Computed values

Compound  Space group  System  Method  Remark  Volume per atom [Å3/atom]  observed
LaYGa2O6  P4/mmm  at 6 GPa  DFT-PBEsol  -  11  -
rhombohedral ordered Sc0.5In0.25Al0.25N  R-3m, rhombohedral  uniaxial strain ε = -1% along [0001]  PET-OMat-S (machine-learned potential)  -  11  -
monoclinic LiAg3Cl4  C2/m, monoclinic  +3% (001) biaxial strain  DFT-PBE  -  21  -
monoclinic ordered IrNi3Ge0.5Si3.5  Pm, monoclinic  +0.5% (001) biaxial strain  DFT-PBEsol  -  13  -
hexagonal SiO2  P6222, hexagonal  +1.5% (10-10) biaxial strain  DFT-PBEsol  -  14  unstrained SiO2 (P6222): volume = 13.23 Å³/atom (diffraction)
orthorhombic ordered Ca3AsCl1.5Br1.5  Pmmm, orthorhombic  -  SevenNet-0 (machine-learned potential)  -  29  -
IrCuAl6  P-6m2  at 7.5 GPa  DFT-r2SCAN  -  14  -
orthorhombic Zr3SnS8  Imm2, orthorhombic  -  GFN1-xTB (tight binding)  doubtful: it relaxed to a cell whose proportions differ from the given one's by over 8%  20  -
hexagonal ordered Ge0.5Si0.5O2  P63mc, hexagonal  at a pressure of 20 GPa  PET-OMAD-S (machine-learned potential)  -  17  -
orthorhombic RhIr3O8  Cmmm, orthorhombic  -  DFT-PBEsol  -  11  -
rhombohedral ordered Hf0.5Zr0.5NiSn  R3m, rhombohedral  uniaxial strain ε = +1% along [0001]  PET-MAD-S 1.6+D3(BJ) (machine-learned potential)  -  19  -
trigonal Nb3RuN4  P3m1, trigonal  +1.5% (0001) biaxial strain  MACE-MPA-0 (machine-learned potential)  doubtful: it relaxed to a cell whose proportions differ from the given one's by over 8%  11  -
trigonal ordered MoSSe0.5Te0.5  P3m1, trigonal  +1.5% (0001) biaxial strain  PBE+D3(BJ)  -  20  -
orthorhombic KSrCoO3  Cmce, orthorhombic  -  PBE+U  -  16  -
rhombohedral LuFeCrO4  R3m, rhombohedral  -  DFT-PBE  -  12  -
LaLi2AlO4  C2/m  at 10 GPa  PET-OMat-S (machine-learned potential)  -  11  -